First-principles data

With DFT-PBEsol, we obtain for WC-type NbN [P-6m2, hexagonal] (at p = 9 GPa) (remark: doubtful) an intraband plasma frequency ω<sub>p</sub> (E ∥ ab) of 1.905 eV and a Drude plasma frequency for light polarized along c of 1.522 eV. Experimentally, NbN (Fm-3m) has a plasma energy of 10.6 eV (film, ellipsometry) and a plasma energy of 9.15 eV (film, Drude-Lorentz fit to a published dielectric function).